Calculated properties

PET-OMAD-S (machine-learned potential) predicts that Ag2CaSeTe (No. 156) has a V/N of 24.3 Å3/atom. In the lab, RuZn3 (I4/mmm) shows a volume of 13.80 Å³/atom (293 K, diffraction). HSE predicts that RuZn3 (No. 194) has a V/N of 13.7 Å3/atom. GGA-PBEsol predicts that Be3Hg2MgS6 (No. 8) has a V/N of 18.6 Å3/atom. GGA-PBEsol gives Sn4S2SeTe (Cm) a V/N of 26.1 Å3/atom.